Computed values

Experimentally, Cd0.5Ca0.5O (alloy, Fm-3m) has an optical gap of 2.83 eV. rSCAN gives CaCdO2 (P4/mmm) a calculated E_gap of 0.95 eV.

DFT (LDA) predicts that PdSnTeSe3 (P2_1) (remark: doubtful: the gap is so narrow that the bands may be crossed or inverted) has a calculated E_gap of 0.09 eV.

HSE12 gives GdAgSe2 (I4_1md) (at 6 gigapascals) a calculated E_gap of 1.13 eV.

LAK predicts that Ti2MoGe2Si4 (C222) ((100) in-plane biaxial strain of +1.5%) has a calculated E_gap of 0.00 eV.

hybrid DFT (HSE06) gives Tl2Cu2ZrSe4 (C2/m) ((001) in-plane biaxial strain of -1%) a calculated E_gap of 0.87 eV.

hybrid DFT (HSE06) gives Ti3HfSSe7 (Cm) (cell parameters taken from Sn3HfSSe7) (remark: doubtful: the cells may differ in a second way, such as a distortion that only some of them made, so their differences needn't come from the stated change) a calculated E_gap of 0.89 eV.

hybrid DFT (HSE06) predicts that post-aragonite CaCO3 (at 2 gigapascals) has a calculated E_gap of 6.30 eV.

hybrid DFT (HSE06) predicts that GaAl6NAs6 (Cm) (uniaxial ε_[100] = +2.4%, ε_⊥ = 0) has a calculated E_gap of 0.92 eV.

GW (G0W0@HSE06) predicts that SnZnSe2 (P3m1) has a calculated E_gap of 1.25 eV.

PBEsol+DMFT predicts that FeAg12In3 (P4/mmm) has a calculated E_gap of 0.00 eV.

HSEsol predicts that LiNbIrAl (P-42m) (+1.6% (100) biaxial strain, out-of-plane dimension fixed) has a calculated E_gap of 0.00 eV.

r2SCAN0 predicts that Cd4S3Se (Pc) has a calculated E_gap of 2.90 eV.

r2SCAN+rVV10 gives C8H28F6N2O4V2 (P-1) (at 1 gigapascals) a calculated E_gap of 2.07 eV.

MS-PBEl gives tetragonal CHN (I4mm) (at 4 GPa) a calculated E_gap of 6.50 eV.

HSEsol predicts that BaSc2S4O12 (P-1) (on the lattice of BaSc2Se4O12) has a calculated E_gap of 5.04 eV.

vdW-DF3-opt1 predicts that BaSn2Te3 (P-3m1) (ordering with P-3m1 symmetry, 33% of pairs unlike) has a calculated E_gap of 0.76 eV.

OFR2 predicts that ZrRhAl (P-62m) has a calculated E_gap of 0.00 eV.

Experiment gives unstrained TeO3 (VF3-type rhombohedral (phase I, beta-TeO3), R-3c) a band gap of 3.25 eV (powder). TPSSh predicts that β-TeO3 (strained +4.5% in shear between [1-100] and [11-20]) has a calculated E_gap of 2.43 eV.

As measured, unstrained AgInO2 (R-3m) has an optical gap of 1.9 eV (optical onset). hybrid DFT (HSE06) predicts that delafossite AgInO2 (R-3m) ((11-20) in-plane biaxial strain of -1%) has a calculated E_gap of 1.67 eV.

HSE06+D3 gives C8H7SbSe2 (P21) a calculated E_gap of 1.17 eV.

PBEsol+DMFT gives Co6PtNi (C2/m) (+1.2% uniaxial strain along [100]) a calculated E_gap of 0.00 eV.

HSE06+D3(BJ) predicts that C10H6O6 (C2/c) (at 1 gigapascals) has a calculated E_gap of 3.17 eV.

hybrid DFT (HSE06) predicts that NbCoCu4 (F-43m) ((001) in-plane biaxial strain of +3%) has a calculated E_gap of 0.00 eV.

r2SCAN0 gives stannite Cu2HgSiTe4 (at 1 gigapascals) (remark: doubtful: the k-points may have missed a band edge, or a crossing of bands) a calculated E_gap of 1.67 eV.